DFT results

According to DFT-PBEsol, beta-Zn2V2O7 (C2/m) has a formation energy from the elements of -2.08 eV/atom.
At the DFT (LDA) level, C14H12N2Se4 (P-1) (remark: doubtful: it includes the strain energy of another functional's geometry) shows a formation energy from the elements of 0.09 eV/atom.
According to DFT-PBEsol, HgCrF6 (R-3) has a formation energy from the elements of -2.05 eV/atom.
At the DFT (r2SCAN) level, Li2InScSSe3 (P1) shows a formation energy from the elements of -1.38 eV/atom.
According to RPA@r²SCAN, YHfIr2 (P4/mmm) has a formation energy from the elements of -0.92 eV/atom.
According to PET-OMAD-S (machine-learned potential), TaMo3SSe7 (Pm) (remark: doubtful: it includes the strain energy of another functional's geometry) has a formation energy from the elements of -0.78 eV/atom.
At the DFT (r2SCAN) level, Pb3CGe2 (P-4m2) shows a formation energy from the elements of 0.74 eV/atom.
According to DFT-PBEsol, Pd6SbTe2 (I4mm) has a formation energy from the elements of -0.37 eV/atom.
At the PET-OMat-S (machine-learned potential) level, Ba3Ag3Cd2GaGe6 (F222) shows a formation energy from the elements of -0.37 eV/atom.
At the DFT-PBEsol level, Ni4AuIn (C2/m) shows a formation energy from the elements of -0.02 eV/atom.
At the SevenNet-l3i5 (machine-learned potential) level, Ag8Zr (I4/mmm) shows a formation energy from the elements of 0.02 eV/atom.
At the rev-vdW-DF2 level, W2SnS5Te (Cm) shows a formation energy from the elements of -0.50 eV/atom.
Experiment gives TiC (Fm-3m) a formation enthalpy of -186 kJ/mol (give or take 0.093, at 298 K). At the PET-OMat-S (machine-learned potential) level, TiC (Cmmm) shows a formation energy from the elements of -0.08 eV/atom.
According to RPA@r²SCAN, VTa2TiN4 (P3m1) has a formation energy from the elements of -1.19 eV/atom.
When LuGa3 (Pm-3m) is measured, the formation enthalpy is -209 kJ/mol (high-temperature direct synthesis calorimetry). At the r²SCAN-L level, LuGa3 (I4/mmm) (remark: doubtful: it includes the strain energy of another functional's geometry) shows a formation energy from the elements of -0.41 eV/atom.
According to DFT-PBEsol, ordered BaSe0.4S0.4Te0.2 (Immm) has a formation energy from the elements of -2.01 eV/atom.
At the DFT-PBEsol level, Ba3ZnO4 (R-3c) shows a formation energy from the elements of -2.38 eV/atom.
According to mBEEF, VMoO5 (P4/n) (remark: doubtful) has a formation energy from the elements of -2.39 eV/atom.
According to PET-OMat-S (machine-learned potential), In5BNAs5 (Cm) has a formation energy from the elements of 0.01 eV/atom.
At the DFT-PBEsol level, Cu2SnSeS2 (Cc) shows a formation energy from the elements of -0.33 eV/atom.
At the SCAN+rVV10 level, Pb4AtI7 (Cm) (remark: doubtful: it includes the strain energy of another functional's geometry) shows a formation energy from the elements of -0.88 eV/atom.
As measured, KHF2 (I4/mcm) has a formation enthalpy of -927.7 kJ/mol (298.15 K). According to hybrid DFT (HSE06), KHF2 (P63/mmc) has a formation energy from the elements of -2.36 eV/atom.
According to SevenNet-0 (machine-learned potential), Li2YScTe4 (P2/m) has a formation energy from the elements of -1.28 eV/atom.
At the SevenNet-0 (machine-learned potential) level, Mn3Sn (Pm-3n) (remark: not the ground state) shows a formation energy from the elements of 0.21 eV/atom.